DFT results

cubic HInNi3 (space group Pm-3m) by r²SCAN => volume 10.4 Å³ per atom
AlB2P3O12 (space group C2) by r2SCAN, of the electrons alone, at long wavelengths => refractive index 1.547, birefringence 0.007
trigonal I2Pb2Te (space group P-3m1), carriers: electrons by full matrix elements in PBEsol, on HSE06's bands => electron mobility from full matrix elements 120 cm²/(V s)
tetragonal Be2Ge2Sr (space group I4/mmm) by GGA-PBEsol => density 4.99 g/cm³, states at Fermi level 0.18 per eV per atom
orthorhombic ClCsF2 (space group Pnma) by HSE (remark: without LO-TO splitting) => top optical phonon 537 cm⁻¹
BaZrO3 (space group I4/mcm) by r²SCAN => volume 14.9 Å³ per atom [measured: BaZrO3 (Pm-3m): volume 14.73 Å³/atom (diffraction)]
hexagonal FSeY (space group P-6m2), temperature: 300, bands: hse06, carriers: holes, doping: 19 by perturbation theory (r2SCAN) => electronic permittivity, as AMSET was given it 5.9
monoclinic CsCu3Te2 (space group C2/m) by r²SCAN => energy of formation -0.41 eV per atom
trigonal NOP (space group P32), wavelength: 532 by at 532 nm, r2SCAN carried to HSE06's gap by Miller's rule => largest phase-matched effective d at 532 nm 0.00 pm/V, phase-matched d²/n³ at 532 nm 0.00 pm²/V², powder's d at 532 nm 1.56 pm/V, d for like polarisations at 532 nm in the best direction 2.09 pm/V
trirutile-type F6GeLi2 by r²SCAN => electronic permittivity 2.06, lowest optical vibration at Γ 74 cm⁻¹, highest vibration at Γ, with the longitudinal shift 680 cm⁻¹, lowest polar vibration 250 cm⁻¹, static birefringence 0.14
hexagonal PtSn by r²SCAN => density 12.84 g/cm³, energy above competing phases -84 meV/atom, cohesive energy 5.08 eV/atom, states at Fermi level 0.34 per eV per atom [measured: density 13.18 g/cm³ (niggliite, nickeline group)]
Ni2IrZnN (space group P4/mmm) by r²SCAN => energy of formation 0.02 eV per atom
rhombohedral InNaO2 (space group R-3m) by r2SCAN+rVV10 => net moment 0.00 μB per atom
monoclinic ClInS (space group P21/m) by r2SCAN+rVV10 => density-of-states mass of the electrons 0.31 mₑ, electron mass in the lightest direction 0.29 mₑ, electron mass in the heaviest direction 0.40 mₑ, electrons' distance to the next band at their edge 0.49 eV, density-of-states mass of the holes 1.76 mₑ, hole mass in the lightest direction 0.81 mₑ
trigonal Al2Ga3Sc (space group P-3m1) by r2SCAN, for the best-conducting or the mean polarisation => energy of the lowest plasmon for the best-conducting or the mean polarisation 15.11 eV
rhombohedral LaLiO6Ti2 (space group R3) by r2SCAN+rVV10 => density 4.97 g/cm³, energy above competing phases 57 meV/atom, cohesive energy 6.64 eV/atom
hexagonal IrLi3Pd2 (space group P-6m2) by phonons alone in PBEsol, at 300 K => mean free path of electrons at 300 K 21.2 nm
Ruddlesden-Popper Sr2TiO4 (space group I4/mmm) by G₀W₀@r2SCAN => least direct gap by G0W0 from r2SCAN 4.26 eV, excess of the least direct gap over the band gap by G0W0 from r2SCAN 0.29 eV
tetragonal Cd2Se4Sn (space group P-42m) by r2SCAN+rVV10 => mean electron mass 0.18 electron masses
Sr2HgO2I2 (space group C2/m) by r2SCAN+rVV10 => net moment 0.00 μB per atom
La3Ni2Ge2As (space group R-3m) by r²SCAN (remark: the magnetic order is undecided) => largest atomic moment 0.19 μB, magnetisation 0.03 T, size of the spin polarisation at Fermi level 50 %, lead of parallel spins over the best other order 3.3 meV per magnetic atom
monoclinic FNO4Si3 (space group Cm) by r²SCAN => density 2.55 g/cm³, energy above competing phases 20 meV/atom, cohesive energy 6.17 eV/atom
monoclinic ordered CuAs1.5P0.5 (space group Pc) by HSE => computed least direct gap 1.30 eV
hexagonal PPdSr (space group P63/mmc) by r²SCAN => energy of formation -1.12 eV per atom
zinc-blende CdS (space group F-43m) by HSE => computed band gap 2.11 eV [measured: band gap 2.5 eV (β, zincblende)]
orthorhombic RbF·H2O (space group Pnma) by HSE => computed band gap 7.50 eV
trigonal CdGeO3 (space group P-31c) by HSE => computed band gap 3.19 eV
cubic CoGeNb6 (space group Pm-3) by r²SCAN => energy of formation -0.16 eV per atom
KMg2InCl6 (space group P21/m) by HSE06+D3 => computed least direct gap 4.46 eV, density 2.97 g/cm³, energy above competing phases 21 meV/atom
trigonal Ga2Ni2Pd (space group P3m1) by GGA-PBE => energy of formation -0.36 eV per atom
monoclinic BaCoH6Li (space group Cm) by r²SCAN => static permittivity 9.0
Cs2NaCeCl6 (space group Fm-3m) by r2SCAN+rVV10 => computed least direct gap 1.20 eV [measured: Cs2NaCeCl6 (Fm-3m): optical gap 3.52 eV (nanostructure, UV-vis absorption)]